Computed values

Task: estimate the LDA result for α-TiO (space group C2/m).
Answer: lattice constant a 9.140 Å, lattice constant b 4.090 Å, lattice constant c 5.712 Å, density 5.204 g/cm³, mean distance to the nearest neighbour 2.003 Å and β of the conventional cell 107.4 °
In experiments on it, a = 9.342 Å (polycrystal, powder XRD, on the paper's own axes) and the density is 4.93 g/cm³ (α, monoclinic, theoretical density).

Task: estimate the PBEsol result for monoclinic ordered Ga1.5Al0.5O3 (space group #8) (uniaxial strain ε = -1% along [010]).
Answer: lattice constant a 12.27 Å, lattice constant b 2.994 Å, lattice constant c 5.766 Å, density 5.356 g/cm³, mean distance to the nearest neighbour 1.835 Å and shortest distance from Al to its first shell of neighbours 1.779 Å

Q: What does PBE give for hexagonal Ti3C2Si (space group #194)?
A: The lattice constant a is 3.074 Å, the lattice constant c is 17.74 Å, the density is 4.477 g/cm³, the mean distance to the nearest neighbour is 2.211 Å, the shortest distance from Si to its first shell of neighbours is 2.706 Å and the longest distance from Si to its first shell of neighbours is 2.706 Å.
Experiment gives Ti3C2Si (P63/mmc) a = 3.074, c = 17.68 Å (diffraction) and a density of 4.52 g/cm³ (theoretical (X-ray) density).

Task: estimate the r2SCAN result for hexagonal TaCsS3 (space group #186) (under biaxial strain of +2% in the (0001) plane).
Answer: lattice constant a 7.565 Å, lattice constant c 6.029 Å, density 4.557 g/cm³, mean distance to the nearest neighbour 2.609 Å, shortest distance from Cs to its first shell of neighbours 3.789 Å and longest distance from Cs to its first shell of neighbours 3.859 Å

Task: estimate the PBE result for tetragonal ordered Sn0.1Si0.9 (space group #82).
Answer: lattice constant a 8.812 Å, lattice constant c 5.582 Å, density 2.846 g/cm³ and mean distance to the nearest neighbour 2.391 Å

Task: estimate the r2SCAN result for trigonal AlGa3In2Sb6 (space group #156) (under biaxial strain of +0.5% in the (0001) plane).
Answer: lattice constant a 4.449 Å, density 5.294 g/cm³, mean distance to the nearest neighbour 2.697 Å, shortest distance from Al to its first shell of neighbours 2.676 Å and longest distance from Al to its first shell of neighbours 2.706 Å

Q: What does PBEsol give for rhombohedral ordered Hg0.8Zn0.2Se (space group #160) (uniaxial strain ε = +1% along [0001])?
A: The lattice constant a is 4.255 Å, the lattice constant c is 53.07 Å, the density is 7.558 g/cm³, the mean distance to the nearest neighbour is 2.597 Å, the shortest distance from Zn to its first shell of neighbours is 2.448 Å and the longest distance from Zn to its first shell of neighbours is 2.548 Å.

Task: estimate the PBE result for monoclinic GeSi2N4 (space group #6).
Answer: lattice constant a 7.785 Å, lattice constant b 2.985 Å, lattice constant c 7.815 Å, density 3.891 g/cm³, mean distance to the nearest neighbour 1.757 Å and β of the conventional cell 119.7 °

Task: estimate the PBEsol result for tetragonal VTaSe5 (space group #107) (pressure: 1 GPa).
Answer: lattice constant a 6.558 Å, lattice constant c 11.51 Å, density 4.207 g/cm³, mean distance to the nearest neighbour 2.315 Å, shortest distance from Ta to its first shell of neighbours 2.343 Å and longest distance from Ta to its first shell of neighbours 2.442 Å

Q: What does PBE give for orthorhombic Sn2Cd3Pt3 (space group #25) (under biaxial strain of +2% in the (001) plane)?
A: The lattice constant a is 3.498 Å, the lattice constant b is 8.382 Å, the lattice constant c is 5.850 Å, the density is 11.23 g/cm³, the mean distance to the nearest neighbour is 2.748 Å and the shortest distance from Pt to its first shell of neighbours is 2.650 Å.

Q: What does PBE give for tetragonal FeNi3 (space group #139)?
A: The lattice constant a is 3.540 Å, the lattice constant c is 7.083 Å, the density is 8.678 g/cm³ and the mean distance to the nearest neighbour is 2.503 Å.

Q: What does LDA give for tetragonal Cu2Ag2PF (space group #99) (pressure: 5 GPa)?
A: The lattice constant a is 3.781 Å, the lattice constant c is 5.505 Å, the density is 8.286 g/cm³, the mean distance to the nearest neighbour is 2.272 Å, the shortest distance from F to its first shell of neighbours is 2.237 Å and the longest distance from F to its first shell of neighbours is 2.373 Å.

Q: What does r2SCAN give for trigonal MoHfN2 (space group #164) (under biaxial strain of +0.8% in the (11-20) plane)?
A: The lattice constant a is 2.972 Å, the lattice constant c is 5.798 Å, the density is 11.40 g/cm³, the mean distance to the nearest neighbour is 2.237 Å, the shortest distance from Hf to its first shell of neighbours is 2.249 Å and the longest distance from Hf to its first shell of neighbours is 2.252 Å.

Q: What does PBE give for cubic AlLaO3 (space group #221)?
A: The lattice constant a is 3.817 Å, the density is 6.387 g/cm³, the mean distance to the nearest neighbour is 2.067 Å, the shortest distance from O to its first shell of neighbours is 1.908 Å and the longest distance from O to its first shell of neighbours is 1.908 Å.
In experiments on it, a = 3.812 Å (diffraction). In experiments on AlLaO3 (perovskite, R-3c), the density is 6.532 g/cm³ (from unit-cell volume).

Q: What does PBEsol give for rhombohedral ordered Zr0.4Ti0.6N (space group #166) (pressure: 6 GPa)?
A: The lattice constant a is 3.059 Å, the lattice constant c is 37.40 Å, the density is 6.509 g/cm³, the mean distance to the nearest neighbour is 2.141 Å, the shortest distance from Ti to its first shell of neighbours is 2.118 Å and the longest distance from Ti to its first shell of neighbours is 2.120 Å.

Q: What does rVV10 give for trigonal AlBCS (space group #156)?
A: The lattice constant a is 2.897 Å, the lattice constant c is 6.747 Å, the density is 2.772 g/cm³ and the mean distance to the nearest neighbour is 1.993 Å.

Task: estimate the PBEsol result for rhombohedral Ca2NBr (space group #166) (under biaxial strain of +0.75% in the (0001) plane).
Answer: lattice constant a 3.690 Å, lattice constant c 20.35 Å, density 3.614 g/cm³, mean distance to the nearest neighbour 2.598 Å, shortest distance from Br to its first shell of neighbours 3.054 Å and longest distance from Br to its first shell of neighbours 3.054 Å
When unstrained Ca2NBr (R-3m) is measured, a = 3.717, c = 21.558 Å.

Q: What does PBEsol give for trigonal GeSiCSn (space group #156) (pressure: 8 GPa)?
A: The lattice constant a is 3.573 Å, the lattice constant c is 18.36 Å, the density is 5.681 g/cm³, the mean distance to the nearest neighbour is 2.088 Å, the shortest distance from Si to its first shell of neighbours is 1.846 Å and the longest distance from Si to its first shell of neighbours is 1.868 Å.

Task: estimate the PBE result for trigonal InAu (space group #156) (under biaxial strain of -3% in the (0001) plane).
Answer: lattice constant a 3.494 Å, lattice constant c 25.51 Å, density 11.51 g/cm³, mean distance to the nearest neighbour 2.892 Å, shortest distance from Au to its first shell of neighbours 2.810 Å and longest distance from Au to its first shell of neighbours 2.888 Å

Q: What does PBE give for orthorhombic VOS (space group #65) (pressure: 8 GPa)?
A: The lattice constant a is 6.413 Å, the lattice constant b is 8.253 Å, the lattice constant c is 2.880 Å, the density is 4.314 g/cm³, the mean distance to the nearest neighbour is 2.045 Å and the mean distance from the V site to its first shell of neighbours is 1.926 Å.

Task: estimate the r2SCAN result for monoclinic V2NbTaO10 (space group #6) (under biaxial strain of +1.2% in the (100) plane).
Answer: lattice constant a 3.932 Å, lattice constant b 3.758 Å, lattice constant c 12.49 Å, density 4.818 g/cm³, mean distance to the nearest neighbour 1.778 Å and longest distance from V to its first shell of neighbours 2.103 Å

Q: What does PBE+D3(BJ) give for 1T-PtTe2 (pressure: 3 GPa)?
A: The lattice constant a is 4.025 Å, the lattice constant c is 4.959 Å, the density is 10.75 g/cm³, the mean distance to the nearest neighbour is 2.688 Å, the shortest distance from Te to its first shell of neighbours is 2.688 Å and the longest distance from Te to its first shell of neighbours is 2.688 Å.
Experimentally, PtTe2 (Cd(OH)2 type, P-3m1) at ambient pressure has a = 4.026, c = 5.221 Å (293 K, X-ray powder diffraction). Experimentally, PtTe2 (moncheite, P-3m1) at ambient pressure has a density of 10.16 g/cm³.

Task: estimate the PBEsol result for orthorhombic AlCuRuPt (space group #47) (pressure: 9 GPa).
Answer: lattice constant a 3.080 Å, lattice constant b 4.073 Å, lattice constant c 4.050 Å, density 12.64 g/cm³, mean distance to the nearest neighbour 2.544 Å and mean distance from the Ru site to its 12 nearest neighbours 2.656 Å

Task: estimate the PBE result for orthorhombic VTiW2O8 (space group #71) (remark: not the ground state).
Answer: lattice constant a 5.761 Å, lattice constant b 6.646 Å, lattice constant c 6.859 Å, density 7.517 g/cm³, mean distance to the nearest neighbour 1.965 Å and shortest distance from V to its first shell of neighbours 1.926 Å

Task: estimate the PBEsol result for orthorhombic CuCa2 (space group #62) (uniaxial strain ε = +2.4% along [100]).
Answer: lattice constant a 6.089 Å, lattice constant b 4.087 Å, lattice constant c 14.19 Å, density 2.703 g/cm³, mean distance to the nearest neighbour 2.794 Å and shortest distance from Ca to its first shell of neighbours 2.944 Å

Task: estimate the PBE result for monoclinic Cd4CaBaSb4 (space group #10).
Answer: lattice constant a 7.916 Å, lattice constant b 4.807 Å, lattice constant c 8.271 Å, density 5.878 g/cm³, mean distance to the nearest neighbour 3.000 Å and β of the conventional cell 90.24 °

Q: What does rVV10 give for rhombohedral GeBi2Se2Te2 (space group #166)?
A: The lattice constant a is 4.276 Å, the lattice constant c is 39.97 Å, the density is 7.112 g/cm³ and the mean distance to the nearest neighbour is 2.998 Å.

Task: estimate the PBE result for Ga2AlP3 (space group P3m1) (+1% biaxial strain in the (11-20) plane).
Answer: lattice constant a 3.918 Å, lattice constant c 9.628 Å, density 3.391 g/cm³, mean distance to the nearest neighbour 2.390 Å, shortest distance from Ga to its first shell of neighbours 2.390 Å and longest distance from Ga to its first shell of neighbours 2.408 Å

Q: What does LDA give for monoclinic Ga3InCu4O8 (space group #12) (under biaxial strain of -0.8% in the (001) plane)?
A: The lattice constant a is 23.02 Å, the lattice constant b is 2.988 Å, the lattice constant c is 5.280 Å, the density is 6.599 g/cm³, the mean distance to the nearest neighbour is 1.854 Å and the shortest distance from Cu to its first shell of neighbours is 1.798 Å.

Q: What does PBEsol give for tetragonal ordered PbS0.5Se0.5 (space group #123) (uniaxial strain ε = +1% along [001])?
A: The lattice constant a is 4.244 Å, the lattice constant c is 6.062 Å, the density is 7.992 g/cm³, the mean distance to the nearest neighbour is 3.001 Å, the shortest distance from S to its first shell of neighbours is 3.001 Å and the longest distance from S to its first shell of neighbours is 3.031 Å.

Task: estimate the r2SCAN result for tetragonal Pb2ScSbO6 (space group #139).
Answer: lattice constant a 5.732 Å, lattice constant c 8.106 Å, density 8.443 g/cm³ and mean distance to the nearest neighbour 2.163 Å

Task: estimate the PBE result for cubic ordered Sc0.25In0.75N (space group #221) (uniaxial strain ε = -2.4% along [111]).
Answer: lattice constant a 4.647 Å, density 7.374 g/cm³, mean distance to the nearest neighbour 2.324 Å, shortest distance from In to its first shell of neighbours 2.324 Å, longest distance from In to its first shell of neighbours 2.324 Å and mean transverse strain 0.516 %